First-principles data

In experiments on In2S3 (tetragonal defect spinel, I41/amd), the highest zone-centre phonon is 367 cm⁻¹ (Raman scattering). At the PET-OMat-S (machine-learned potential) level, monoclinic In2S3 (#9) (remark: without LO-TO splitting) shows a top zone-centre optical mode of 339 cm⁻¹.
According to GGA-PBE, tetragonal ordered Cd0.5Hg0.5Se (#115) (-3% (001) biaxial strain) (remark: without LO-TO splitting) has a top zone-centre optical mode of 168 cm⁻¹.
At the DFT-LDA level, C11b NbSi2 (+0.5% (001) biaxial strain) (remark: without LO-TO splitting) shows a top zone-centre optical mode of 332 cm⁻¹.
As measured, CuGaS2 (chalcopyrite, I-42d) has a highest zone-centre phonon of 372 cm⁻¹ (Raman spectroscopy). According to GGA-PBE, trigonal CuGaS2 (#156) (remark: without LO-TO splitting) has a top zone-centre optical mode of 362 cm⁻¹.
According to MACE-MPA-0 (machine-learned potential), trigonal Bi2LaO6Ti (#156) (remark: without LO-TO splitting) has a top zone-centre optical mode of 600 cm⁻¹.
At the PET-OMat-S (machine-learned potential) level, trigonal AlAs3In2 (#164) (remark: without LO-TO splitting) shows a top zone-centre optical mode of 250 cm⁻¹.
At the GGA-PBEsol level, Ga4Al2P3N3 (Pm) (remark: without LO-TO splitting) shows a top zone-centre optical mode of 674 cm⁻¹.
According to EAM (force field), rhombohedral Cu6Pt (#166) (remark: without LO-TO splitting) has a top zone-centre optical mode of 271 cm⁻¹.